First-principles data

## In4GaP5 (I-4), -3% [100] uniaxial strain
r²SCAN+D3(BJ)-ATM results
calculated band gap E_g: 1.21 eV
measured: unstrained Ga0.2In0.8P (alloy, F-43m): band gap 1.54 eV (single crystal, 300 K, direct, absorption)

## TaRuRhNi (Pmmm)
r2SCAN meta-GGA results
E_form: -0.40 eV/atom

## BaCdF4 (Cmc2_1)
r2SCAN meta-GGA results
direction-averaged hole mass m_h (harmonic mean): 1.990 m0

## Pd4Pt4Ag (I4/mmm)
EAM (force field) results
elastic modulus C44: 81.20 GPa
ω_max(Γ) of the simulation cell: 186.9 1/cm
ΔE_mix vs. I4/mmm Pt8Ag and I4/mmm Pd8Ag: -9.568 meV atom⁻¹
VRH Poisson's ratio: 0.383
polycrystalline longitudinal elastic wave velocity v_l: 4.373 km/s
transverse sound velocity v_t of the polycrystalline aggregate: 1.908 km/s

## MgZnGeS4 (I-4)
DD-RSH-CAM results
calculated band gap E_g: 4.18 eV

## Lu6WS12 (R-3)
HSE06 hybrid DFT results
remark: doubtful: it includes the strain energy of another functional's geometry
E_form: -1.72 eV/atom

## Cs2Al2Sb2S (C2/m)
DFT-LDA results
average volume per atom: 32.0 Å³/atom

## SrAu2Al3 (P6/mmm)
HSE06 hybrid DFT results
average volume per atom: 20.0 Å³/atom

## tungsten (Pm-3n), (001) in-plane biaxial strain of +0.75%
spline MEAM (force field) results
average volume per atom: 16.1 Å³/atom
measured: unstrained W (Pm-3n): volume 16.42 Å³/atom (diffraction)

## RbAuSe2 (P4/mbm)
r2SCAN meta-GGA results
crystal density: 6.089 g cm⁻³
nearest-neighbor distance averaged over all atoms: 2.769 Å
lattice parameter a: 8.033 Å
unit-cell parameter c: 3.722 Å
mean bond length at the Se site for 2-fold coordination: 2.493 Å

## FeIr7 (Fm-3m)
GGA-PBEsol results
remark: not the ground state
calculated band gap E_g: 0.00 eV

## YScIn2N4 (P4mm), (001) in-plane biaxial strain of -2%
HISS results
calculated band gap E_g: 2.21 eV